Calculated properties

At the optB88-vdW level, AgInTe2 (silver indium ditelluride) (I-42d) shows a mean atomic volume of 34.7 Å³ per atom. As measured, it has a volume of 33.02 Å³/atom (diffraction).
At the vdW-DF3-opt2 level, hexagonal MnPtGa (P63/mmc) (remark: in its own antiferromagnetic order) shows a net spin moment of 0.00 μB per atom. When MnPtGa (P63/mmc) is measured, the saturation moment per atom is 0.8767 μB (Ni2In type, powder, 4 K, VSM magnetometry).
According to r²SCANh, yuanjiangite (AuSn) has a mean atomic volume of 22.9 Å³ per atom. Experiment gives AuSn (P63/mmc) a volume of 22.35 Å³/atom (diffraction).
At the B3LYP level, monoclinic ZrO2 (P21/c) shows a mean atomic volume of 12.0 Å³ per atom. As measured, ZrO2 (P21/c) has a volume of 11.72 Å³/atom (diffraction).
According to G₀W₀@PBE, K3NaSn3Se8 (P4/nbm) (r2SCAN+rVV10 optimized structure) has a computed minimum direct band gap of 2.70 eV.
According to RPBE, Ni2TiAl (Fm-3m) has a net spin moment of 0.00 μB per atom.
At the revPBE level, fluorite-type CoSi2 (Fm-3m) shows a vL of 7.32 km s⁻¹, a shear-wave speed of 3.67 km s⁻¹ and a θD of 517 K. In experiments on it, the Debye temperature is 520 K (calorimetric, low-temperature specific heat).
According to RPBE, BeAl2O4 (Pnma) has a stiffness matrix element C33 of 463 GPa, a stiffness matrix element C44 of 128 GPa and a stiffness matrix element C66 of 122 GPa.